First-principles data

PET-MAD-S 1.6 (machine-learned potential) gives trigonal B4N3P (P3m1, no. 156) a mean atomic volume of 7.1 Å3/atom.
rev-vdW-DF2 gives monoclinic Si6GeC3Sn2 (Cm, no. 8) a mean atomic volume of 17.8 Å3/atom.
LDA predicts that Ca4SiI3Br (P-43m) has a mean atomic volume of 37.7 Å3/atom.
rev-vdW-DF2 gives α-AgF2 a mean atomic volume of 14.0 Å3/atom. Experimentally, AgF2 (Pbca) has a volume of 13.59 Å³/atom (diffraction).